First-principles data

1. ordered GaAs0.8Sb0.2 (Cm): GFN1-xTB (tight binding) (remark: without LO-TO splitting) maximum zone-center phonon frequency (no LO-TO splitting) 226 cm^-1
2. LiPtO6Cl (P312): GGA-PBE (remark: without LO-TO splitting) maximum zone-center phonon frequency (no LO-TO splitting) 693 cm^-1
3. Mg2SiO4 (P-3m1), +1% uniaxial strain along [0001]: GGA-PBEsol (remark: without LO-TO splitting) maximum zone-center phonon frequency (no LO-TO splitting) 944 cm^-1 [expt.: unstrained Mg2SiO4 (spinel, Fd-3m): highest zone-centre phonon = 837 cm⁻¹ (powder, micro-Raman)]
4. NiAgCu4Al2 (R3m): EAM (force field) (remark: without LO-TO splitting) maximum zone-center phonon frequency (no LO-TO splitting) 273 cm^-1
5. ordered AlAs0.75Sb0.25 (R3m), -1% (0001) biaxial strain: GFN1-xTB (tight binding) (remark: without LO-TO splitting) maximum zone-center phonon frequency (no LO-TO splitting) 411 cm^-1
6. AuInSe2, sheet: GGA-PBE (remark: without LO-TO splitting) maximum zone-center phonon frequency (no LO-TO splitting) 208 cm^-1
7. Na2PdI6 (Fm-3m): WC (remark: without LO-TO splitting) maximum zone-center phonon frequency (no LO-TO splitting) 210 cm^-1
8. ordered AlP0.25Sb0.75 (Pmm2), +2% (001) biaxial strain, out-of-plane dimension fixed: GGA-PBEsol (remark: without LO-TO splitting) maximum zone-center phonon frequency (no LO-TO splitting) 374 cm^-1
9. Sc2O3 (R-3c), -2% uniaxial strain along [1-100]: GGA-PBEsol (remark: without LO-TO splitting) maximum zone-center phonon frequency (no LO-TO splitting) 646 cm^-1 [expt.: unstrained Sc2O3 (Ia-3): highest zone-centre phonon = 669 cm⁻¹ (powder, Raman)]
10. In3P2Sb (P3m1): PBE+D3(BJ) (remark: without LO-TO splitting) maximum zone-center phonon frequency (no LO-TO splitting) 317 cm^-1 [expt.: In3P2Sb (alloy, F-43m): highest zone-centre phonon = 295 cm⁻¹ (film, room-temperature Raman scattering)]
11. ordered W0.75Mo0.25O3 (P4), -3% (001) biaxial strain, out-of-plane dimension fixed: GGA-PBE (remark: without LO-TO splitting) maximum zone-center phonon frequency (no LO-TO splitting) 1042 cm^-1
12. Ca2SbBr (P-6m2): PET-OMat-S (machine-learned potential) (remark: without LO-TO splitting) maximum zone-center phonon frequency (no LO-TO splitting) 196 cm^-1